Simulation summary

compound	space group	case	theory	remark	top zone-centre optical mode [cm-1]	experiment
dolomite CaMgC$_2$O$_6$	R$\bar{3}$	+1.6% strain applied along the [11$\bar{2}$0] axis	r²SCAN	without LO-TO splitting	1451	unstrained CaMgC2O6 (R-3): highest zone-centre phonon 1441 cm⁻¹ (295 K, Raman)